First-principles data

post-aragonite CaCO3 (space group #59) by r²SCAN => d_max from C to its first coordination shell 1.302 Å
Ti5Ta4 (space group #139) by GGA-PBEsol => E_f 0.08 eV per atom
In2Cu4TiSc (space group #123), P4/mmm ordering, 67% unlike pairs by GGA-PBEsol => average volume per atom 15.6 Å^3/atom
alpha-quartz GeO2 (space group P3121), -3% uniaxial strain along [0001], other dimensions held by HSE => calculated energy gap 5.56 eV; vs expt.: unstrained GeO2 (hexagonal, quartz type, P3121): band gap = 6.6 eV
CrS (space group #194) by BEEF-vdW => magnetic moment per atom 0.00 μ_B/atom
Na2Cs4SbP (space group #187) by PBEsol+D3(BJ) => hole eff. mass (directional harmonic avg.) 2.230 mₑ
Al2GaP3 (space group #156) by GGA-PBEsol => ΘD (elastic) 490.2 K
La2Nb2SiO9 (space group C2/m) by HSE => calculated min. direct gap 1.311 eV
Al3In3N4As2 (space group #156) by PET-OMat-S (machine-learned potential) (remark: without LO-TO splitting) => maximum zone-center phonon frequency (no LO-TO splitting) 750 cm-1
SbTeO (space group I4/mmm) by MACE-MPA-0 (machine-learned potential) (remark: doubtful: it relaxed to a cell whose proportions differ from the given one's by over 8%) => average volume per atom 23.5 Å^3/atom
FeRuCu2O8 (space group I-4), on the lattice of FeRuAg2O8 by r²SCAN => average nearest-neighbor distance ⟨dNN⟩ 1.819 Å, mean bond length between the Cu site and its 8 nearest neighbours 2.414 Å
MnFe2In (space group P4/mmm) by PET-OMat-S (machine-learned potential) => lowest optical phonon frequency at Γ (imaginary shown as negative) 125.8 cm-1
VNaBr6 (space group #216) by GGA-PBEsol => extinction coefficient k at 193 nm 0.149
MnAu9Pt2 (space group P4/mmm) by r²SCAN => magnetic moment per atom 0.39 μ_B/atom
Ga4NP2As (space group #6) by GGA-PBEsol => VRH shear modulus G 52.95 GPa, E_Hill 133.2 GPa, ν (Hill average) 0.258, empirical Vickers hardness estimate 7.995 GPa, polycrystalline longitudinal sound velocity 5.748 km/s, vt (polycrystal) 3.284 km/s
Au2V (space group #63), -4.5% axial strain along [100] at fixed cross-section by GGA-PBEsol => density of states within about 0.4 eV of the Fermi energy 0.929 states/eV per atom, largest local magnetic moment (spin contribution) 1.724 Bohr magnetons, strain energy per atom 30.35 meV per atom, stress along the uniaxial loading direction (positive for tension) -15.88 GPa
Fe3Ir8 (space group C2/m), +2.25% shear strain between [001] and [010] by HSE => density of states within about 0.4 eV of the Fermi energy 0.483 states/eV per atom, spin polarisation near the Fermi level 5.07 %, largest local magnetic moment (spin contribution) 3.515 Bohr magnetons
Li2BaGeO4 (space group I-42m) by MACE-MPA-0 (machine-learned potential) => VRH shear modulus G 35.96 GPa, E_Hill 93.45 GPa, stiffness matrix element C11 133.5 GPa, stiffness matrix element C12 62.40 GPa, stiffness matrix element C13 51.69 GPa, stiffness matrix element C33 107.1 GPa
Co3U2Si (space group #194) by HSE => density of states within about 0.4 eV of the Fermi energy 0.418 states/eV per atom, spin polarisation near the Fermi level 11.72 %, largest local magnetic moment (spin contribution) 0.812 Bohr magnetons
MgLiCuGeSTe3 (space group P1) by rSCAN => effective mass of electrons 0.40 mₑ
C6H2Br2N2O (space group #19) by r²SCAN+rVV10 => calculated energy gap 2.04 eV
FeLa2LiO6 (space group #148) by PBEsol+SOC (remark: not the ground state; doubtful) => hole eff. mass (directional harmonic avg.) 1.390 mₑ
SnGeSeTe (space group R-3m), R-3m order with 38% unlike pairs by AM05 => density of states within about 0.4 eV of the Fermi energy 0.085 states/eV per atom
PbSi4O9 (space group #5) by evGW@r²SCAN => calculated min. direct gap 5.909 eV
Mo2Mn5 (space group #139) by r²SCAN (remark: doubtful) => density of states within about 0.2 eV of the Fermi energy 0.998 states/eV per atom, spin polarisation near the Fermi level -23.88 %, largest local magnetic moment (spin contribution) 3.832 Bohr magnetons
TiMo7 (space group Cmmm), -2% biaxial strain in the (100) plane by GGA-PBEsol => density of states within about 0.2 eV of the Fermi energy 0.685 states/eV per atom, strain energy per atom 19.78 meV per atom, half-trace of the in-plane stress tensor (compression negative) -9.953 GPa
VPrOSe2 (space group #12), ε_biax = -1.5% in the (001) plane by r²SCAN => magnetic moment per atom 0.80 μ_B/atom
ZrSe3 (space group #63), 1 GPa by GFN1-xTB (tight binding) => average volume per atom 21.1 Å^3/atom; vs expt.: ZrSe3 (P21/m) at ambient pressure: volume = 23.89 Å³/atom (diffraction)
SnZnY2O6 (space group #12) by r²SCANh => calculated energy gap 4.13 eV
TiZr3S (space group #221) by SCAN => average volume per atom 22.1 Å^3/atom
PdTl6 (space group P4/mmm) by r²SCAN => average volume per atom 28.0 Å^3/atom
α-CF4 (space group C2/c), at 8 GPa by r²SCAN+D3(BJ) => effective mass of electrons 0.65 mₑ